Simulation summary

Formula & Space group & Case & Functional & Remark & Formation energy [eV per atom] & observed \\
\hline
Ti$_2$VNb$_2$Cr$_2$ & #12 & - & DFT-PBEsol & - & 0.09 & - \\
Li$_4$Sr$_4$BiSb$_3$ & #107 & - & DFT-PBEsol & - & -0.94 & - \\
Nb$_4$Ag$_3$AuIn$_4$ & #44 & - & hybrid DFT (HSE06) & - & 0.14 & - \\
MnNi$_4$Si$_6$ & #121 & - & r2SCAN+rVV10 & doubtful: it includes the strain energy of another functional's geometry & -0.24 & - \\
ordered AlAs$_{0.6}$Sb$_{0.4}$ & #8 & - & MS0 & doubtful: it includes the strain energy of another functional's geometry & -0.46 & - \\
Sc5GeS4 & I4/m & - & DFT (r2SCAN) & - & -1.94 & - \\
CoCu$_4$ & #166 & - & DFT-PBEsol & - & 0.06 & - \\
Sc$_6$Mn$_3$Al$_2$GaC$_3$ & #12 & - & DFT (r2SCAN) & - & -0.47 & - \\
SrTa$_4$O$_{11}$ & #182 & - & DFT (LDA) & doubtful: it includes the strain energy of another functional's geometry & -3.36 & - \\
ordered Ti$_5$Si$_{0.5}$Ge$_{0.5}$ & #12 & - & SCAN+rVV10 & doubtful: it includes the strain energy of another functional's geometry & -0.29 & - \\
Au$_8$Ge & #139 & - & DFT (r2SCAN) & - & 0.07 & - \\
ordered InGaSe$_{2.5}$Te$_{0.5}$ & #8 & - & PET-MAD-S 1.6+D3(BJ) (machine-learned potential) & - & -0.59 & - \\
Hg$_2$SiS$_4$ & #121 & - & r2SCAN-L & doubtful: it includes the strain energy of another functional's geometry & -0.41 & - \\
trititanium aluminide & #139 & - & DFT-PBEsol & - & -0.26 & Ti3Al (P63/mmc): formation enthalpy -100 kJ/mol \\
RhZn$_8$ & #139 & - & vdW-DF-cx & doubtful: it includes the strain energy of another functional's geometry & -0.12 & - \\
wurtzite-derived zinc titanium nitride & - & - & hybrid DFT (HSE06) & - & -0.98 & - \\
Nb3V2N5 & Cm & - & DFT-PBEsol & - & -1.31 & - \\
Mg$_2$InSbO$_6$ & #146 & - & PBEsol+D3(BJ) & doubtful: it includes the strain energy of another functional's geometry & -2.20 & - \\
Nb8BC3 & C2/m & - & DFT (r2SCAN) & - & -0.55 & - \\
TaCo2 & Fd-3m & - & DFT (r2SCAN) & doubtful: it includes the strain energy of another functional's geometry & -0.09 & - \\
HfNb2Si2 & P4/mbm & - & PET-OMat-S (machine-learned potential) & - & -0.73 & - \\
Sb2S2Te & R3m & sheet, 1 layer & rVV10 & - & -0.20 & - \\
Co7Pt6 & R-3m & - & MACE-MPA-0 (machine-learned potential) & - & -0.03 & - \\
Pb3CdTe4 & R-3m & - & SOGGA & doubtful: it includes the strain energy of another functional's geometry & -0.30 & - \\
ScTiAg$_4$ & #123 & - & hybrid DFT (HSE06) & doubtful: it includes the strain energy of another functional's geometry & -0.12 & - \\
In2Al3P5 & C2 & - & MACE-MPA-0 (machine-learned potential) & - & -0.47 & - \\
CoCu$_8$ & #139 & - & PET-OMat-S (machine-learned potential) & - & 0.07 & - \\
Cu$_2$CdIn$_2$Se$_5$ & #8 & - & N12 & doubtful: it includes the strain energy of another functional's geometry & -0.40 & - \\
V$_5$Pd$_7$ & #12 & - & TM & doubtful: it includes the strain energy of another functional's geometry & -0.21 & - \\
GeGaSbSe & #156 & - & PET-OMAD-S+D3(BJ) (machine-learned potential) & doubtful: it relaxed to a cell whose proportions differ from the given one's by over 8% & -0.17 & - \\
HfZrSn & #129 & - & hybrid DFT (HSE06) & doubtful: it includes the strain energy of another functional's geometry & -0.46 & - \\
Zr₂Pt₂AlBi & I-42d & - & DFT (r2SCAN) & - & -1.04 & - \\